First-principles data

compound & symmetry & system & method & remark & result & lab value \\
\hline
triclinic TeSe3O & P1, #1 & 1 GPa & TASK & - & calculated smallest direct gap 1.756 eV & - \\
tetragonal MoB & - & 6 GPa & LDA & - & density of states within about 0.2 eV of the Fermi level 0.312 states/eV per atom & - \\
orthorhombic indium gallium antimonide (InGa2Sb3) & Imm2, #44 & - & PBEsol & - & volume 30.5 Å³ per atom & - \\
rhombohedral platinum copper fluoride (PtCuF6) & R-3, #148 & 4 GPa & r2SCAN & - & lattice constant a 4.775 Å; density 6.847 g/cm³; mean distance to the nearest neighbour 1.955 Å & - \\
tetragonal LiCuSO4 & I-4, #82 & - & PBEsol & - & bulk modulus 55 GPa & - \\
tetragonal EuFCl & P4/nmm, #129 & uniaxially strained by +1% along [001] & r2SCANh & - & magnetic moment 2.33 μB per atom & - \\
tetragonal ruthenium germanide (Ru8Ge) & I4/mmm, #139 & - & optB86b-vdW & - & density of states within about 0.2 eV of the Fermi level 0.885 states/eV per atom & - \\
orthorhombic K3AuSn4 intermetallic & Pmmn, #59 & - & PET-OMat-S (machine-learned potential) & - & volume 37.6 Å³ per atom & - \\
Sn4H8N2S2 & C2/c & +2% biaxial strain in the (001) plane & optB88-vdW & - & electron effective mass 0.71 electron masses & - \\
tetragonal platinum lead germanide (Pt5PbGe) & P4/mmm, #123 & - & HSE06 & - & volume 16.7 Å³ per atom & - \\
cubic In2Si2O7 & Fd-3m, #227 & +2% biaxial strain in (001), no Poisson relaxation & revM06 & - & calculated smallest direct gap 5.975 eV & - \\
orthorhombic Rh2Ni3 intermetallic & Immm, #71 & (001) biaxial strain, ε = +1.5% & r2SCAN & - & density of states within about 0.2 eV of the Fermi level 1.022 states/eV per atom; spin polarisation near the Fermi level -62.92 % & - \\
orthorhombic TiNiSi & Pnma & - & r2SCAN & - & lattice constant a 6.131 Å; lattice constant b 3.643 Å; lattice constant c 6.970 Å; density 5.745 g/cm³; mean distance to the nearest neighbour 2.385 Å; shortest distance from Si to its first shell of neighbours 2.291 Å & a = 6.148, b = 3.67, c = 7.017 Å (diffraction, on the paper's own axes) \\
monoclinic cadmium tungsten selenide (CdWSe4) & P2/c, #13 & - & PBEsol & - & density of states within about 0.4 eV of the Fermi level 0.344 states/eV per atom & - \\
orthorhombic tin oxide (SnO) & Pmn21, #31 & sheared by +5.4% between the [001] and [010] axes & PBEsol+D3(BJ) & - & calculated band gap 1.23 eV & unstrained SnO (P4/nmm): band gap 0.7 eV \\
rhombohedral SnGeSeTe & R3m, #160 & - & HSE06 & - & calculated band gap 0.36 eV & - \\
monoclinic potassium thallium oxide (KTlO) & C2/m, #12 & - & LDA & - & calculated band gap 1.05 eV & - \\
BeCdSnPbP4 & I-4 & - & MACE-MPA-0 (machine-learned potential) & - & lowest optical phonon at the zone centre (negative if imaginary) 62.82 cm⁻¹ & - \\
tetragonal GdMnRuPb2 intermetallic & I-4m2, #119 & - & PBEsol & - & density of states within about 0.2 eV of the Fermi level 0.844 states/eV per atom; spin polarisation near the Fermi level -30.68 %; largest spin moment on one atom 6.841 μB & - \\
cubic vanadium oxide (VO2) & Fm-3m, #225 & - & r2SCAN & - & density of states within about 0.2 eV of the Fermi level 0.635 states/eV per atom; mean Fermi velocity 1.471 10⁵ m/s; spin polarisation near the Fermi level 100 %; largest spin moment on one atom 1.177 μB & - \\
monoclinic AgCu2In5 intermetallic & Cm, #8 & - & HSE06 & doubtful: the k-mesh, or the interpolation on it, may be too coarse & density of states within about 0.2 eV of the Fermi level 0.291 states/eV per atom & - \\
BNH2 & P43212 & at 1 GPa & PET-MAD-S 1.6+D3(BJ) (machine-learned potential) & - & volume 8.6 Å³ per atom & BNH2 (P43212) at ambient pressure: volume 10.14 Å³/atom (diffraction) \\
tetragonal potassium gallium sulfide (KGaS2) & I-42d, #122 & - & r2SCAN & - & hole mass (harmonic mean over directions) 0.815 m_e & - \\
rhombohedral Sr2PtZn intermetallic & R3m, #160 & - & r2SCAN & - & density of states within about 0.2 eV of the Fermi level 0.529 states/eV per atom & - \\